Computed values

According to DFT-LDA, Nb2SSeTe2 (P3m1) (P3m1 ordering, 8% unlike pairs) has a density of states within about 0.4 eV of the Fermi level of 0.716 states/eV per atom.

According to r2SCAN meta-GGA, Nb5Ge3 (I4/mcm) has a density of states within about 0.4 eV of the Fermi level of 0.414 states/eV per atom.

At the rVV10 level, W3ZrS6Te2 (Imm2) (+1% uniaxial strain along [001]) shows a density of states within about 0.4 eV of the Fermi level of 0.435 states/eV per atom, an energy relative to the unstrained cell of 0.943 meV/atom and a uniaxial stress, positive in tension of 1.424 GPa.

According to LDA (VWN), AlMo (C2/m) has a density of states within about 0.4 eV of the Fermi level of 0.610 states/eV per atom.

At the DFT-LDA level, Pt3TiTeSe7 (Cm) (ε_biax = -0.8% in the (001) plane) shows a density of states within about 0.4 eV of the Fermi level of 0.280 states/eV per atom.

According to HSE06 hybrid DFT, SnW3Se5Te3 (P3m1) (constrained to the VW3Se5Te3 lattice) has a density of states within about 0.4 eV of the Fermi level of 0.379 states/eV per atom.

At the r2SCAN meta-GGA level, TiVWCo9 (R3m) (ε_biax = -2.4% in the (11-20) plane) shows a density of states within about 0.4 eV of the Fermi level of 0.878 states/eV per atom and a mean in-plane stress, positive in tension of -13.60 GPa.

According to optB88-vdW, Ca2FeO3Cl (P4/nmm) has a density of states within about 0.4 eV of the Fermi level of 0.384 states/eV per atom, a spin polarisation near the Fermi level of -71.38 % and a largest spin moment on one atom of 3.475 μB. As measured, it has an ordered moment of 3.89 μB (for Fe, at 4 K, by neutron diffraction, on a powder).

According to DFT (PBEsol), SnHg4S5 (P3m1) has a density of states within about 0.4 eV of the Fermi level of 0.129 states/eV per atom.

According to HSE06 hybrid DFT, Cu2HgPbS3Se (Cc) has a density of states within about 0.4 eV of the Fermi level of 0.162 states/eV per atom.

At the DFT (PBEsol) level, Fe4CoPd3B4 (Amm2) (constrained to the Fe4CoNi3B4 lattice) shows a density of states within about 0.4 eV of the Fermi level of 0.699 states/eV per atom, a spin polarisation near the Fermi level of -21.05 % and a largest spin moment on one atom of 1.712 μB.

At the r2SCAN meta-GGA level, Cr5Ge3 (I4/mcm) shows a density of states within about 0.4 eV of the Fermi level of 1.000 states/eV per atom.